r2SCAN gives V₃AuC₂ [R3̄m] an E_f of -0.51 eV atom⁻¹.

r2SCAN predicts that Gd16Si8O39 [P1] has a volume of 13.1 Å3/atom.

a learned potential, on a structure that the potential relaxed and DFT didn't predicts that K₃GaV₂O₈ [C2] has a MLIP-relaxed volume (no DFT relaxation) of 15.65 Å3/atom, a MLFF formation energy E_form of the MLFF-optimised structure without DFT re-optimisation of -2.364 eV atom⁻¹ and an energy relative to competing phases from a machine-learning potential, on a geometry optimized with the potential but not with DFT of 36 meV per atom.

HSE06 gives Na₄Cu₆Cd₂As₄S₁₃ [I4̄2m] a magnetization M of 0.00 μB per atom.

r²SCAN+rVV10 predicts that RbGaSe₂ [C2/c] has a volume of 29.5 Å3/atom.

r2SCAN predicts that SiB₁₄₄O₂₃ [P3m1] (no spin) has a crystal density of 2.61 g cm⁻³ and an E_coh per atom of 6.39 eV atom⁻¹.

r2SCAN gives Co9ZnGe2 [P63/mmc] a volume of 11.4 Å3/atom.

r²SCANh predicts that Ag3AsS4 [Pmn21] has a volume of 22.6 Å3/atom. In the lab, it shows a volume of 22.33 Å³/atom (diffraction).

r2SCAN predicts that Ti14Nb5O4N17 [P3m1] has a volume of 10.2 Å3/atom.

r²SCAN+rVV10 gives ZnP₂ [P4₂/ncm] an E_f of -0.05 eV atom⁻¹. Experiment gives ZnP2 (phase not stated) a formation enthalpy of -101.7 kJ/mol (298 K).

r2SCAN predicts that the (110) surface of NaBiSiO5 [P-1] (on: anion) has an adsorption energy of atomic hydrogen on a surface anion of -2.74 eV.

r2SCAN gives L12 NbRu₃(221) surface a specific surface energy of 2.68 J/m^2.

MS2 gives Sr₃Zn₃Ge₄O₁₄ [P1] a volume of 14.4 Å3/atom.

r²SCAN, against HSE06's band edges predicts that the H interstitial in tetragonal AgO has an E_C − E_D of 0.14 eV, a depth of the defect's deepest level from the nearer band edge of 0.14 eV and a defect formation energy of interstitial hydrogen in the +1 charge state for E_F at the top of the valence band of -0.80 eV.

PBEsol ΔSCF, scaled to measurement predicts that GdSiO₃ [P2₁/c] has an estimated lowest 4f→5d absorption energy of Ce³⁺ of 3.54 eV.

r²SCAN+rVV10 predicts that Cs₃VTe₄ [Pnma] has a volume of 44.0 Å3/atom.

r2SCAN predicts that the (170) surface of HfZnGa5P7 [C222] has a specific surface energy of 0.95 J/m^2.

r2SCAN gives ZrGa₂Ge(001) surface [Amm2] a specific surface energy of 1.19 J/m^2.

r²SCAN+U gives ZnFe₂(SeO₄)₄ [P1̄] a computed minimum direct energy gap of 2.70 eV.

PBEsol predicts that V₄SiSb₂ [I4/mcm] has a magnetization M of 0.00 μB per atom.

r2SCAN predicts that NaAg₃Ge₂O₆ [P6₃/mcm] has a bulk modulus of 135 GPa.

an optimally tuned hybrid predicts that Si₂O(BO₃)₂ [R3̄] has a computed electronic band gap of 10.20 eV.

r2SCAN gives AuBiSb [P2₁3] a bulk modulus of 75 GPa.

PET-MAD corrected by r²SCAN, by classical dynamics gives HfGeO4 [I41/a] (element: O, temperature: 1200, vacancies: 2) (remark: an upper limit) a log10 of the O tracer diffusion coefficient (or its upper bound) at 1200 K with 2% O vacancies, from MD with a DFT-corrected potential of -8.17 cm²/s and a log₁₀ of the 1200 K O ionic conductivity σ (O vacancy fraction 2%, may be an upper limit) of -2.23 log₁₀ of S/cm.